Task: estimate the PET-OMat-S (machine-learned potential) result for cadmium(II) oxide in F-43m, cubic (-0.75% equibiaxial strain in (001)).
Answer: volume 17.0 Å³/atom
In the lab, unstrained CdO (Fm-3m) shows a volume of 12.94 Å³/atom (diffraction).

Task: estimate the DFT (LDA) result for VSn2S6 in P-3m1 (-3% uniaxial strain along [11-20]).
Answer: density of states within about 0.2 eV of the Fermi level 0.253 states/eV per atom, spin polarisation near the Fermi level 85.75 % and largest spin moment on one atom 1.330 μB